First-principles data

According to r²SCAN, the C_N defect (4-fold site) in monoclinic AlBN2 [Pm] (1 of 16 replaced) has a net magnetic moment of the simulation cell (spin only) of 0.998 μB and a largest local spin magnetic moment μ_spin of 0.349 μB.
According to SCAN, trigonal indium aluminum nitride InAl2N3 [P3m1] has a calculated widest band gap in the vicinity of the Fermi level of 0.898 eV and a calculated occupied-unoccupied gap of 0.898 eV.
At the LDA level, a 2D form of 3R-TaS2 (2-layer slab) shows an energy of cleavage of 0.3 J/m2.
According to PBEsol, the (100) surface of monoclinic hafnium titanium oxide HfTiO4 [C2/m] (12.1 Å thick film) has a VBM depth below vacuum of 7.2 eV.
At the PET-MAD-S 1.6+D3(BJ) (machine-learned potential) level, rhombohedral Ga3AlPAs3 [R3m] shows an atomic volume of 22 Å³/atom.
At the PBE+D3(BJ) level, the Zr_Hf defect in trigonal hafnium niobium tin sulfide HfNbSnS6 [P3m1] (1 of 4 replaced) shows an average DOS within approximately ±0.4 eV of the Fermi level of 0.249 states/eV per atom.
At the PBE level, the Si_Al defect (10-fold site) in rhombohedral intermetallic RuCuAl4 [R-3m] (1 of 16 replaced) (remark: doubtful: it includes the strain energy of another functional's geometry) shows a substitution energy E_sub of -0.2 eV.
According to HSE06@PBE, the (100) surface of tetragonal strontium magnesium tungsten oxide Sr2MgWO6 [I4/m] (5.5 Å thick film) has a calculated band gap of 4.6 eV. In the lab, bulk Sr2MgWO6 (I4/m) shows a band gap of 3.6 eV (powder, diffuse reflectance).